PBE0@PBE predicts that SiO2 in P6222 has a calculated smallest direct gap of 8.398 eV. When SiO2 (P42/mnm) is measured, the optical gap is 8.75 eV (single crystal, 290 K, optical absorption threshold).

PBE gives 2H-aluminum nitride a calculated smallest direct gap of 4.059 eV. In experiments on AlN (P63mc), the band gap is 6.0 eV (hexagonal).

PBE gives Rb₂SeBr₆ in Fm3̄m, No. 225 (on the lattice of K2SeBr6) a calculated smallest direct gap of 1.963 eV.

GW (G0W0 from PBE) gives CdZnSSe in Pmm2 (at 0.5 GPa) a calculated smallest direct gap of 1.842 eV. In the lab, Cd0.5Zn0.5S0.5Se0.5 (wurtzite, P63mc) shows a band gap of 2.45 eV (film, 300 K, optical transmission).

HSE06@PBE predicts that akimotoite (magnesium metasilicate) (-2% uniaxial strain along [0001]) has a calculated smallest direct gap of 8.091 eV. Experiment gives unstrained MgSiO3 (enstatite, Pbca) a band gap of 8.8 eV (300 K, normal-incidence specular reflectance).

HSE06+SOC predicts that a 2D sheet of tungsten disulfide (WS₂) has a calculated smallest direct gap of 2.217 eV.

HSE06 predicts that a 2D sheet of germanium selenide (GeSe) has a calculated smallest direct gap of 1.249 eV.

HSE06@PBE gives rutile MgF2 in P42/mnm a calculated smallest direct gap of 9.342 eV. Experimentally, MgF2 (P42/mnm) has a band gap of 12.4 eV (reflectance).